{"compound": "C14 YOs2", "measured": "a = 5.307, c = 8.79 Å (hexagonal Laves C14, MgZn2-type, 300 K, powder XRD)", "method": "DFT-r2SCAN", "lattice constant a [Å]": 5.267, "lattice constant c [Å]": 8.930, "density [g/cm³]": 14.53, "mean distance to the nearest neighbour [Å]": 2.768}
{"compound": "CuAlTi2O6", "space_group": "R3, No. 146", "system": "-2.25% (0001) biaxial strain", "method": "DFT-r2SCAN", "energy relative to the unstrained cell [meV/atom]": 14.48, "mean in-plane stress, positive in tension [GPa]": -10.77}
{"compound": "ZrSnSi2O8", "space_group": "Immm", "system": "-3% biaxial strain in the (001) plane", "method": "DFT-PBEsol", "hole mass (harmonic mean over directions) [m_e]": 1.573, "energy relative to the unstrained cell [meV/atom]": 46.40, "mean in-plane stress, positive in tension [GPa]": -25.62}
{"compound": "ZrTi6N7", "space_group": "R-3m, No. 166", "system": "external pressure of 20 GPa", "method": "r²SCAN+rVV10", "density of states within about 0.4 eV of the Fermi level [states/eV per atom]": 0.369}
{"compound": "cubic calcium zirconium oxide", "space_group": "Pm-3m, No. 221", "method": "DFT (LDA)", "calculated band gap [eV]": 3.22}
{"compound": "YSc6N7", "space_group": "C2/m", "method": "DFT-PBEsol", "volume [Å³/atom]": 11.6}
{"compound": "brownmillerite-type Sr2In2O5", "system": "-0.8% strain applied along the [100] axis", "measured": "unstrained Sr2In2O5 (Ima2): volume = 15.46 Å³/atom (diffraction)", "method": "MACE-MPA-0 (machine-learned potential)", "volume [Å³/atom]": 16.1}
{"compound": "TiVO3", "space_group": "R3c, No. 161", "system": "-1.6% (11-20) biaxial strain", "method": "DFT-PBE", "remark": "doubtful", "energy relative to the unstrained cell [meV/atom]": 0.941}